Calculated properties

AgBi2 (space group P-3m1) was studied in hybrid DFT (HSE06), where its calculated electronic band gap equals 0.00 eV. In the lab, AgBi2 (phase not stated) shows a band gap of 0 eV (a metal, no gap). Within DFT (r2SCAN), Ca2LaNaSe4 (space group Cmmm) (on the lattice of Ca2LaAgSe4) is found to have an electron effective mass m* of 0.47 m_e. Within PBEsol+D3(BJ), half-Heusler MgCuSb (space group No. 216) is found to have a calculated electronic band gap of 0.00 eV. LuCo2Ni (space group No. 123) was studied in DFT (PBEsol), where its ΔH_f equals -0.04 eV/atom. Au2HgSnS2Te2 (space group No. 42) was studied in optB88-vdW, where its density of states N(E) averaged over approximately E_F ± 0.2 eV equals 0.118 states/eV per atom. LiBi4Nb3O14 (space group No. 15) was studied in hybrid DFT (HSE06), where its shortest Nb–neighbor distance in the first coordination shell equals 1.854 Å and its longest Nb bond length in the first coordination shell equals 2.210 Å. Bi12TiO20 (space group No. 197) was studied in GW (G₀W₀@PBEsol), where its calculated minimum vertical band gap equals 3.787 eV. PbSnS2 (space group No. 38) (+2% biaxial strain in the (001) plane, other dimensions held) was studied in rVV10, where its electron effective mass m* equals 0.16 m_e. Within SevenNet-l3i5 (machine-learned potential), Sc5Hf3O8 (space group R-3m) (remark: without LO-TO splitting) is found to have a maximum zone-center phonon frequency (no LO-TO splitting) of 475 1/cm. Within MACE-MPA-0+D3(BJ) (machine-learned potential), CB4Cl6O (space group No. 160) (at 1.5 GPa) is found to have a cell volume per atom of 20.0 Å³ per atom. Experiment gives CB4Cl6O (R3m) at ambient pressure a volume of 22.69 Å³/atom (292 K, diffraction). ilmenite-type ZnSnO3 (space group R-3) was studied in MACE-MPA-0 (machine-learned potential), where its elastic stiffness c44 equals 22.68 GPa, its polycrystalline Poisson's ratio ν (Hill average) equals 0.383, its polycrystalline P-wave velocity equals 5.582 km s⁻¹, its transverse acoustic velocity v_T in polycrystalline form equals 2.430 km s⁻¹ and its Debye temperature derived from elastic moduli equals 358.0 K. Within PET-OMat-S (machine-learned potential), TiCr2RuC2 (space group No. 194) is found to have a cell volume per atom of 10.6 Å³ per atom.